Calculated properties

TiGe2NbO6 (space group P1)
functional: r2SCAN meta-GGA
V/N: 15.0 Å3/atom

Ti2Ta5Ge2C6 (space group P-3m1)
functional: r2SCAN meta-GGA
ΔH_f: -0.67 eV atom⁻¹

(010) Li4Sr2CaGe2N6 surface (space group Cm)
functional: r2SCAN meta-GGA
surface formation energy: 1.02 J/m²

Cs3InS3 (space group C2/m), (22-1) surface
functional: r2SCAN+rVV10
remark: perhaps lowered by a distortion
surface formation energy: 0.30 J/m²

B3ON2F (space group P2_1/c)
functional: r2SCAN+rVV10
mass density: 2.32 g cm⁻³
cohesive energy: 6.58 eV atom⁻¹

AlNbN2 (space group P6_3/mmc)
functional: HSEsol
calculated band gap E_g: 1.50 eV

Ba2OTe (space group P4/nmm)
functional: HSE06 hybrid DFT
calculated E_g^dir: 2.65 eV
bandgap calculated with spin–orbit coupling (SOC): 2.40 eV
expt.: optical gap = 3.0 eV (approximate value), band gap = 2.93 eV (single crystal, optical absorption edge)

HfMo8Al (space group C2/m)
functional: r2SCAN meta-GGA
V/N: 16.0 Å3/atom

Sc7TiAs8 (space group Fm-3m)
functional: r2SCAN meta-GGA
mass density: 4.99 g cm⁻³
energy relative to competing phases: 15 meV atom⁻¹
cohesive energy: 5.00 eV atom⁻¹
density of states at the Fermi level: 0.20 per eV per atom

AgAl4O7 (space group C2/m)
functional: r2SCAN meta-GGA
mass density: 4.36 g cm⁻³
cohesive energy: 5.82 eV atom⁻¹

germanium monosulfide (space group Pmc2_1)
functional: DD-r2SCANH with spin-orbit coupling
energy by which the lowest direct gap exceeds the band gap with the DD-r2SCANH functional: 0.28 eV

(10-11) BeWN2 surface (space group R3m)
functional: r2SCAN meta-GGA
remark: may be polar
surface formation energy: 2.54 J/m²

CdBe4Te5 (space group I-4m2)
functional: r2SCAN meta-GGA
r2SCAN electronic dielectric constant: 7.10

(021) Hf2Ni3Si4 surface (space group Cmce), NM calculation
functional: r2SCAN meta-GGA
vacuum work function: 4.70 eV

(111) beta-zirconium monosilicide surface (space group Cmcm)
functional: r2SCAN meta-GGA
remark: on (111), nearest to Zr
final-state energy for NH3 dissociation onto adjacent sites (r2SCAN): -1.03 eV

Li8TlBi2GaO12 (space group P2)
functional: r2SCAN meta-GGA
V/N: 10.1 Å3/atom

AgCdBeAlS4 (space group Pc), Pd on Ag's site
functional: the study of a defect (r2SCAN+rVV10, along one configuration coordinate)
total Huang-Rhys (HR) factor of the defect centre: 11.0
acceptor emission bandwidth at RT: 0.35 eV

AlSiTe (space group R-3m)
functional: HSE06 hybrid DFT
calculated E_g^dir: 1.93 eV
bandgap calculated with spin–orbit coupling (SOC): 1.45 eV

(110) ordered W0.25Mo0.75N surface (space group Cmc2_1)
functional: r2SCAN meta-GGA
surface formation energy: 2.37 J/m²

CsBeSiH5 (space group C2/m)
functional: r2SCANh
calculated band gap E_g: 4.21 eV

InGa3Sb3As (space group Pmn2_1)
functional: r2SCAN+rVV10
ΔH_f: -0.23 eV atom⁻¹

(123) Cs2Zn3Se4 surface (space group Ibam)
functional: r2SCAN+rVV10
surface formation energy: 0.38 J/m²

VO2 (space group P21/c)
functional: HSE06 hybrid DFT
net magnetization: 0.33 Bohr magnetons per atom

InSn2Se2Br (space group P21/m)
functional: HSE06 hybrid DFT
calculated E_g^dir: 1.05 eV

Sm3IrIn5 (space group P-62m)
functional: DFT (PBEsol)
compression modulus: 78 GPa

VFeB6 (space group P6_3/mmc)
functional: r2SCAN meta-GGA
ΔH_f: -0.16 eV atom⁻¹

Co4Ni3Sn7 (space group P6/mmm)
functional: r2SCAN meta-GGA
mass density: 8.78 g cm⁻³
energy relative to competing phases: 49 meV atom⁻¹
cohesive energy: 4.02 eV atom⁻¹
density of states at the Fermi level: 0.50 per eV per atom

Lu2UO6 (space group P-3m1)
functional: r2SCAN meta-GGA
compression modulus: 186 GPa

Ta4GeC3 (space group P63/mmc)
functional: r2SCAN meta-GGA
ΔH_f: -0.60 eV atom⁻¹

(201) ErPd3Ge2 surface (space group C2/m)
functional: r2SCAN meta-GGA
surface formation energy: 1.39 J/m²

Cu4S3 (space group R-3m), (01-18) surface
functional: r2SCAN meta-GGA
surface formation energy: 0.36 J/m²

Ba2MnO3 (space group Pnma)
functional: r2SCAN+U
G: 35 GPa
modulus of elasticity: 92 GPa